Compound & Symmetry & Case & Method & Remark & Result & experimental value \\
\hline
pyrochlore Y2Hf2O7 & Fd-3m & -1% uniaxial strain along [001] & r²SCAN & - & volume 13 Å³/atom & - \\
Cu3Al2 intermetallic & C2/m & - & PBEsol & - & lattice parameter a 8.629 Å; b-axis length 2.908 Å; c 6.324 Å; mass per unit volume 6.392 g/cm3; ⟨d_NN⟩ 2.526 Å; angle β between the conventional lattice vectors a and c 126.8 deg & Cu3Al2 (δ): density 6.25 g/cm³ \\
Sc2Ge2Te5 & P-3m1 & - & HSE06 & - & theoretical direct band gap 1.110 eV & - \\
BaTiO3 & Amm2 & - & r²SCAN & doubtful: it includes the strain energy of another functional's geometry & E − E(P4mm) -0.39 meV atom⁻¹ & - \\
W2Co & Fmmm & on the lattice of Fe2Co & PBEsol & - & average electron speed at the Fermi level 4.970 10⁵ m/s & - \\
cadmium fluoride CdF2 & P42/mnm & - & r²SCAN & - & volume 15 Å³/atom & CdF2 (Fm-3m): volume 13.03 Å³/atom (diffraction) \\
Pb2ZrTiO6 & P4mm & - & PBE & without LO-TO splitting & maximum zone-center phonon frequency (no LO-TO splitting) 740 cm⁻¹ & - \\
CaHgBi intermetallic & F-43m & lattice parameters set to CaAuBi values & r²SCAN & without LO-TO splitting & maximum zone-center phonon frequency (no LO-TO splitting) 180 cm⁻¹ & - \\
magnesium oxide MgO & - & P = 10 GPa & PBE & without LO-TO splitting & maximum zone-center phonon frequency (no LO-TO splitting) 428 cm⁻¹ & MgO (rocksalt, Fm-3m) at ambient pressure: highest zone-centre phonon 401 cm⁻¹ (powder, IR absorption) \\
barium calcium vanadium oxide Ba3CaV2O9 & P63/mmc & - & PBE+U & - & lattice parameter a 5.882 Å; c 14.64 Å & - \\
antifluorite Na2O & - & - & PBE & - & volume 15 Å³/atom & volume 14.25 Å³/atom (diffraction) \\
indium aluminum phosphide In2AlP3 & P3m1 & (11-20)-plane biaxial strain: -1% & PBE & doubtful & static dielectric constant 13 & - \\